Calculated properties

| formula | symmetry | case | method | remark | result | lab value |
|---|---|---|---|---|---|---|
| (010) orthorhombic ordered Al0.5Ga0.5P0.5As0.5 surface | Pmc2_1, no. 26 | film thickness 13.6 Å | DFT-PBEsol | - | average nearest-neighbor distance 2.376 Å; slab thickness between the outermost nuclei 11.81 Å; minimum nearest-neighbour distance 2.350 Å | - |
| (010) MnP-type platinum silicide surface | - | film thickness 7.2 Å | optB88-vdW | doubtful: it includes the strain energy of another functional's geometry | surface energy per unit area 1.59 J/m² | - |
| orthorhombic ordered PtGe0.5Si0.5 | Pmma, no. 51 | - | DFT-PBEsol | - | density of states within about 0.2 eV of the Fermi energy 0.169 states/eV per atom | - |
| rhombohedral Li4Rh2HgSi | R3m, no. 160 | substitutional In on the Si site, 1 of 4 replaced | DFT-PBEsol | doubtful: it includes the strain energy of another functional's geometry | energy of substitution 0.77 eV | - |
| (110) tetragonal K4PtNiH4 surface | P4/mmm, no. 123 | film thickness 11.4 Å | HSEsol | doubtful: the step to a band edge, which was taken from another method's bands, may not hold here | calculated minimum vertical band gap 1.223 eV | - |
| tetragonal tungsten digermanide (WGe2) | I4/mmm, no. 139 | (001) facet, film thickness 4.1 Å | rVV10 | - | density of states within about 0.2 eV of the Fermi energy 1.221 states/eV per atom | - |
| (11-20) trigonal Ga2CO surface | P3m1, no. 156 | film thickness 5.0 Å | PBE+D3 | doubtful | density of states within about 0.2 eV of the Fermi energy 0.143 states/eV per atom | - |
| (001) tetragonal cesium superoxide surface | I4/mmm, no. 139 | film thickness 7.1 Å | DFT-PBEsol | - | work function 3.99 eV | - |
| hexagonal MoSSe | P6_3mc, no. 186 | - | HSE06@PBE | - | calculated bandgap 1.12 eV | MoSSe (P3m1): band gap = 1.96 eV (film, 1 layer, 13 K, scanning tunnelling spectroscopy) |
| SnZnSi2O6 | C2/c | (001) surface, 5.1 Å film | DFT-r2SCAN | - | electron affinity χ 2.57 eV | - |
| tetragonal LaSi2NbO8 | I-4m2, no. 119 | - | HSE06@PBE | - | calculated minimum vertical band gap 4.479 eV | - |
| Hf4TiSnS12 | P-1 | - | rev-vdW-DF2 | - | E_f -1.45 eV atom⁻¹ | - |
| (110) cubic aluminum arsenide surface | - | film thickness 10.0 Å | WC | - | IP 5.27 eV | AlAs (F-43m): ionisation energy = 6 eV |
| triclinic ordered ZnSn0.25Si0.25Ge0.5N2 | P1, no. 1 | - | DFT-PBE | - | effective mass of electrons 0.17 mₑ | - |
| monoclinic ordered Bi2S0.5Se0.5Te2 | C2/m, no. 12 | two-dimensional crystal, 1 ML | HSE06@PBE | - | IP 5.68 eV | - |
| trigonal ordered NbSe1.75Te0.25 | P3m1, no. 156 | substitutional Ta on the Nb site (site 4 of 4), 1 of 12 replaced | GFN1-xTB (tight binding) | - | density of states within about 0.4 eV of the Fermi energy 1.059 states/eV per atom | - |